Calculated properties

revTPSS run on gray antimony (Sb) finished: lattice constant a = 4.325 angstrom, cell length c = 11.227 angstrom; vs experiment: a = 4.3, c = 11.24 Å (A7, hexagonal axes)
HSE06+D3 run on rhombohedral copper(I) ferrite finished: lattice constant a = 3.008 angstrom, cell length c = 17.134 angstrom; vs experiment: a = 3.034, c = 17.169 Å (powder, X-ray diffraction)
AM05 run on inverse spinel NFO (space group Imma, orthorhombic) finished: lattice constant a = 5.784 angstrom, b = 5.851 angstrom, cell length c = 8.165 angstrom
revTPSS run on rhombohedral SbI3 (space group R-3) (remark: it relaxed far from the starting structure) finished: lattice constant a = 7.577 angstrom, cell length c = 26.068 angstrom; vs experiment: a = 7.5, c = 20.93 Å (DO5)
revTPSS run on half-Heusler DyNiSb finished: lattice constant a = 6.260 angstrom; vs experiment: a = 6.298 Å (MgAgAs type (half-Heusler))
revTPSS run on half-Heusler ZrCoSb finished: lattice constant a = 6.029 angstrom; vs experiment: a = 6.068 Å (MgAgAs type (half-Heusler))
revTPSS run on C1b MnNiSb finished: lattice constant a = 5.824 angstrom; vs experiment: a = 5.915 Å (MgAgAs type)
revPBE run on ZrCl3 (space group P63/mcm) (remark: it relaxed far from the starting structure) finished: lattice constant a = 8.390 angstrom, cell length c = 6.118 angstrom; vs experiment: a = 6.384, c = 6.134 Å (β)